Al4Ni3Pt (space group Im-3m) was studied in DFT (PBEsol), where its volume per atom equals 12 Å^3/atom.

AlInZnSe2S2 (space group C2) was studied in DFT (r2SCAN), where its volume per atom equals 24 Å^3/atom.

HfLi2K2Te4 (space group C222) was studied in optB88-vdW, where its volume per atom equals 34 Å^3/atom.

WCdBa2O6 (space group I4/m) (at 4 gigapascals) was studied in hybrid DFT (HSE06), where its volume per atom equals 14 Å^3/atom.

NiCu2Pt (space group P4/mmm) was studied in DFT (PBEsol), where its volume per atom equals 12 Å^3/atom.

Ni2PdCuGe2 (space group P4mm) was studied in MS1, where its volume per atom equals 13 Å^3/atom.

CaGe2Br6 (space group R-3m) was studied in rVV10, where its volume per atom equals 31 Å^3/atom.

Within DFT (PBEsol), In2GaAlP3Sb (space group Cm) is found to have a volume per atom of 25 Å^3/atom.

Within SCAN, SnHf2As3 (space group P-4m2) is found to have a volume per atom of 20 Å^3/atom.

Within DFT (PBEsol), PtPdNbTi3 (space group I4/mmm) is found to have a volume per atom of 16 Å^3/atom.

chalcopyrite FeAgSe2 was studied in HISS, where its volume per atom equals 25 Å^3/atom.

Within PBE0+SOC, Hg3Cd2Se5 (space group R3m) is found to have a volume per atom of 29 Å^3/atom.

Within PET-OMAD-S (machine-learned potential), PbBiO2Br (space group I4mm) is found to have a volume per atom of 20 Å^3/atom.

tetragonal barium dioxide (space group I4/mmm) was studied in DFT (PBEsol), where its volume per atom equals 16 Å^3/atom. Experimentally, BaO2 (I4/mmm) has a volume of 16.33 Å³/atom (diffraction).

half-Heusler BiCoZr was studied in PBEsol+U, where its volume per atom equals 19 Å^3/atom.

NbTa5C3 (space group P3m1) was studied in DFT (r2SCAN), where its volume per atom equals 14 Å^3/atom.